{"formula": "sodium lithium hydride NaLi₃H₄", "sg": "Pm3̄m, #221", "xc": "PW91", "remark": "doubtful: it includes the strain energy of another functional's geometry", "mixing energy relative to NaH and LiH in the Fm3̄m structure [meV per atom]": 58.44}
{"formula": "ZnMgSSe", "sg": "P3m1, #156", "xc": "revPBE+D3(BJ)", "remark": "doubtful: it includes the strain energy of another functional's geometry", "E_f [eV atom⁻¹]": -0.99}
{"formula": "CsCl-type HgLi", "sg": "Pm3̄m, #221", "xc": "PBEsol", "near-Fermi-level density of states (DOS, window half-width ≈ 0.4 eV) [states/eV per atom]": 0.325}
{"formula": "cobalt nickel boride CoNiB₂", "sg": "Amm2, #38", "case": "(110) slab, 6.2 Å slab", "xc": "PBE", "remark": "doubtful: it includes the strain energy of another functional's geometry", "γ_surf [J/m^2]": 1.78}
{"formula": "intermetallic IrCu₂Al₃", "sg": "Cmmm, #65", "xc": "PBEsol", "remark": "without LO-TO splitting", "ω_max(Γ) [cm^-1]": 352}
{"formula": "(110) Si surface", "case": "hydrogen-terminated film, 9.7 Å thick", "xc": "SCAN", "E_vac − E_VBM [eV]": 4.94}
{"formula": "weberite-type AlNiNa₂F₇", "xc": "PBEsol", "unit-cell edge length a [Å]": 7.028, "lattice constant b [Å]": 10.03, "cell parameter along the c axis [Å]": 7.347, "calculated density [g cm⁻³]": 3.393, "mean NN distance [Å]": 1.935, "average distance between Al and its 6 nearest neighbours [Å]": 1.816, "measured": "a = 7.07, b = 10.04, c = 7.31 Å (powder, on the paper's own axes)"}
{"formula": "rock-salt ScN", "sg": "Fm-3m", "case": "neutral C interstitial, 32-atom cell", "xc": "PBEsol", "maximum host-atom displacement [Å]": 0.574}
{"formula": "(001) intermetallic InGaBi₂ surface", "sg": "P4₂/nmc, #137", "case": "19.7 Å slab", "xc": "rSCAN", "remark": "doubtful", "near-Fermi-level density of states (DOS, window half-width ≈ 0.2 eV) [states/eV per atom]": 0.293}
{"formula": "Al₃Ga₃N₅P", "sg": "P3m1, #156", "case": "Alᵢ[0] center, 36-atom supercell, referenced to the pure elements", "xc": "PBEsol", "ΔE_f [eV]": 3.14}
{"formula": "TiNbGe4", "sg": "F222", "case": "(110) surface, 8.6 Å film", "xc": "LDA", "near-Fermi-level density of states (DOS, window half-width ≈ 0.2 eV) [states/eV per atom]": 0.688}
{"formula": "zinc fluoride ZnF₂", "case": "thin (001)-oriented layer, ~8 Å thick, outermost Zn replaced by Cd", "xc": "PBEsol", "mean NN distance [Å]": 2.013, "thickness between the outermost atoms [Å]": 6.602, "nearest-neighbour separation between a substitutional atom and the host film [Å]": 2.059}
{"formula": "PdPtGeSi", "sg": "P2₁/m, #11", "xc": "PET-MAD-S 1.6 (machine-learned potential)", "remark": "without LO-TO splitting", "ω_max(Γ) [cm^-1]": 350}
{"formula": "chromium silicide Cr₃Si", "sg": "Pm3̄n, #223", "case": "Ga_Si center, 25% Ga substitution", "xc": "PBE", "near-Fermi-level density of states (DOS, window half-width ≈ 0.4 eV) [states/eV per atom]": 0.704}
{"formula": "wurtzite InN", "sg": "P63mc", "case": "(11-20) surface, 3.6 Å film", "xc": "r2SCAN", "calculated bandgap energy [eV]": 1.27, "measured": "bulk InN (P63mc): band gap = 0.7 eV (photoluminescence)"}
{"formula": "body-centered tetragonal In", "case": "V_In[0] center, calculated in a cell of 27 atoms", "xc": "PBE", "average outward relaxation of the first-neighbor shell around the defect [Å]": -0.054, "maximum host-atom displacement [Å]": 0.151}